Computed values

cubic spinel CuRh2O4 | DFT-PBEsol | volume: 11.0 Å³/atom; vs lab value: CuRh2O4 (I41/amd): volume 10.76 Å³/atom (295 K, diffraction)